LuO8PSbY [I-4m2, no. 119] was studied in r²SCAN (remark: without LO-TO splitting), where its highest optical phonon frequency at Γ equals 1028 cm⁻¹.
Within MACE-MPA-0 (machine-learned potential), AuSi2P3 [Imm2] (remark: without LO-TO splitting) is found to have a highest optical phonon frequency at Γ of 404 cm⁻¹.
Na3LuCl6 [R3] was studied in HSE06 (remark: without LO-TO splitting), where its highest optical phonon frequency at Γ equals 266 cm⁻¹.
Within HSE06, BaSrPdAg [F-43m] (remark: without LO-TO splitting) is found to have a highest optical phonon frequency at Γ of 108 cm⁻¹.
Within MACE-MPA-0 (machine-learned potential), Hf2NbRh6Zn3 [Immm, no. 71] ([010] axis strained uniaxially by -2.25%) (remark: without LO-TO splitting) is found to have a highest optical phonon frequency at Γ of 206 cm⁻¹.
Cu2MgSeSiTe3 [Cm, no. 8] was studied in MACE-MPA-0 (machine-learned potential) (remark: without LO-TO splitting), where its highest optical phonon frequency at Γ equals 340 cm⁻¹.
In experiments on unstrained IrO2 (rutile, P42/mnm), the highest zone-centre phonon is 752 cm⁻¹ (Raman scattering). IrO2 (iridium dioxide) [P4_2/mnm, no. 136] ([100], [001] shear strain component = +3.38%) was studied in PBEsol (remark: without LO-TO splitting), where its highest optical phonon frequency at Γ equals 753 cm⁻¹.
ZnMoN2 [P63/mmc] (+1.5% biaxial strain in the (10-10) plane) was studied in PBEsol (remark: without LO-TO splitting), where its highest optical phonon frequency at Γ equals 706 cm⁻¹.
Within MACE-MPA-0 (machine-learned potential), Mg4HgSe2Te3 [Imm2] (remark: without LO-TO splitting) is found to have a highest optical phonon frequency at Γ of 274 cm⁻¹.
Within HSEsol, LaPdSi [I4_1md, no. 109] (remark: without LO-TO splitting) is found to have a highest optical phonon frequency at Γ of 320 cm⁻¹.
HgZnSe2 [R3m] was studied in r²SCAN (remark: without LO-TO splitting), where its highest optical phonon frequency at Γ equals 223 cm⁻¹.
Within rVV10, HfI6Ru [P-31m, no. 162] ((0001) plane strained biaxially by +1.5%) (remark: without LO-TO splitting) is found to have a highest optical phonon frequency at Γ of 186 cm⁻¹.